r²SCAN+rVV10 gives tetragonal La7GaBi2N2 (I4/mmm, #139) a resistivity times mean free path along worst axis of 66.9 ×10⁻¹⁶ Ω m².

HSE gives orthorhombic Rb3AgS2 (Ibam, #72) a computed band gap of 2.89 eV.

r²SCAN+rVV10 predicts that Fr2NbAtBr5 (I4mm) has a site moments (Nb) of 0.70 μB.

HSE gives trigonal RbSrBiCl6 (P-31c, #163) a computed band gap of 5.30 eV.

r²SCAN with spin–orbit coupling gives LiRhCl4 (P2/m) a valence spin splitting of 0.00 meV, a valence spin splitting coefficient α of 0.00 eV Å, a conduction spin splitting of 0.00 meV and a conduction spin splitting coefficient α of 0.00 eV Å.

r²SCAN+rVV10 shifted to the HSE06 gap gives tetragonal Cs2NbSBr5 (I4mm, #107) a refractive index at long wavelengths of 2.07, an electronic permittivity of 4.28, a refractive index at 589 nm of 2.21, a birefringence at long wavelengths of 0.090, a birefringence at 589 nm of 0.094 and an onset of direct absorption at 1 per μm of 2.77 eV.

r²SCAN predicts that CuInGaO4 (R3m) has a volume of 11.5 Å³ per atom.

r²SCAN+rVV10 gives PtIrS4 (C2/m) an interband ε2 (3 eV) of 13 and an interband ε2 (5 eV) of 6.1.

r²SCAN predicts that cubic NbIrCuAl (F-43m, #216) has a bulk modulus of 213 GPa.

r²SCAN+rVV10 gives monoclinic Ga2TeS2 (Cc, #9) an electron effective mass of 0.43 electron masses.

r²SCAN gives rhombohedral Ti3CoBe8 (R3m, #160) a sunlight absorbed by an opaque piece of 42 %, a daylight through a 10 nm film of 18 %, a width of hyperbolic range of 0.00 eV and a mean interband ε2 from 800 to 2500 nm of 43.

r²SCAN predicts that triclinic Mg5Rh4Ga2 (P-1, #2) has an interband ε2 (0.5 eV) of 32, an interband ε2 (0.75 eV) of 24, an interband ε2 (1 eV) of 23, an interband ε2 (1.25 eV) of 22, an interband ε2 (1.5 eV) of 21 and an interband ε2 (2 eV) of 17.

r²SCAN predicts that tetragonal Ta4NiGe (I422, #97) has a states at the Fermi level of 0.47 per eV per atom.

r²SCAN+rVV10 predicts that monoclinic Rb2(SH)I (P21/m, #11) has an electron density of states mass of 0.36 m_e, an effective density of conduction states at 300 K of 5.5e+18 per cm³, a distance to the next conduction band of 0.58 eV, a hole mass of 5.2 m_e, a hole density of states mass of 4.1 m_e and an effective density of valence states at 300 K of 2.1e+20 per cm³.

HSE gives KZnAuSe2 (Cmme) a computed least direct gap of 2.14 eV, a computed band gap with spin-orbit coupling of 2.07 eV and a computed least direct gap with spin-orbit coupling of 2.07 eV.

r²SCAN+rVV10 predicts that monoclinic K2ScUTe4 (P2/m, #10) has an electron effective mass of 0.54 electron masses.

r²SCAN predicts that orthorhombic VFe2Pd5 (Pbam, #55) has a mean Bader charge (V) of 1.13 e, a mean Bader charge (Fe) of 0.62 e and a mean Bader charge (Pd) of -0.47 e.

r²SCAN gives Ru-99 Moessbauer spectrometry of monoclinic Sc2RuSn2 (C2/m, #12) an isomer shift against Ru metal (Ru) of -0.28 mm/s, a quadrupole coupling (Ru) of 0.50 mm/s, a field gradient Vzz (Ru) of 6.46 ×10²¹ V/m² and a field gradient's asymmetry (Ru) of 0.00.

r²SCAN predicts that La4Ni2GaGe4 (C2/m) has an interband ε2 (3 eV) of 14 and an interband ε2 (5 eV) of 8.8.

HSE gives rhombohedral RbTcF6 (R-3m, #166) a computed least direct gap of 2.00 eV.

HSE gives YAtBr2 (C2/m) a computed least direct gap of 4.02 eV, a computed band gap with spin-orbit coupling of 3.10 eV and a computed least direct gap with spin-orbit coupling of 3.39 eV.

r²SCAN predicts that monoclinic IrSe2F (C2/m, #12) has an energy above hull of 34 meV/atom, a cohesive energy of 4.07 eV/atom, a density of 8.16 g/cm³ and a formation energy with spin-orbit coupling of -0.801 eV/atom.

r²SCAN gives cubic CaLaPdGa (F-43m, #216) a mean Bader basin volume (Ca) of 14.3 Å³, a mean Bader basin volume (La) of 23.6 Å³, a mean Bader basin volume (Pd) of 30.6 Å³ and a mean Bader basin volume (Ga) of 29.4 Å³.

r²SCAN+rVV10 predicts that monoclinic C3H6S4 (P21/c, #14) has an elastic constant (C11) of 27.0 GPa, an elastic constant (C12) of 9.0 GPa, an elastic constant (C13) of 6.2 GPa, an elastic constant (C22) of 32.6 GPa, an elastic constant (C23) of 3.6 GPa and an elastic constant (C33) of 31.9 GPa.

HSE predicts that monoclinic ZrAs8O18 (C2/c, #15) has a computed band gap of 4.92 eV.

r²SCAN predicts that ScZnGa (P-6m2) has a mean Bader charge (Sc) of 1.47 e, a mean Bader charge (Zn) of -0.63 e and a mean Bader charge (Ga) of -0.85 e.

r²SCAN+rVV10 gives tetragonal CuIn4AlSe8 (P-42m, #111) an electron effective mass of 0.15 electron masses.

r²SCAN predicts that orthorhombic SrGa2Sn (Pnma, #62) has a states at the Fermi level of 0.25 per eV per atom.

r²SCAN with spin–orbit coupling gives orthorhombic Li4NI (Pbcm, #57) a valence spin splitting of 0.00 meV, a valence spin splitting coefficient α of 0.00 eV Å, a conduction spin splitting of 0.00 meV and a conduction spin splitting coefficient α of 0.00 eV Å.

r²SCAN gives tetragonal CrCu3Au12 (P4/mmm, #123) a states at the Fermi level per eV per atom of its element (Cr 3d) of 0.44, a states at the Fermi level per eV per atom of its element (Cu 3d) of 0.073 and a states at the Fermi level per eV per atom of its element (Au 5d) of 0.10.

Measurements on AgPO3 (P21/c) find a volume of 13.11 Å³/atom (diffraction). r²SCAN predicts that monoclinic AgPO3 (P21/c, #14) has a volume of 13.2 Å³ per atom.

HSE gives CrCmO4 (I4122) a computed band gap of 1.96 eV.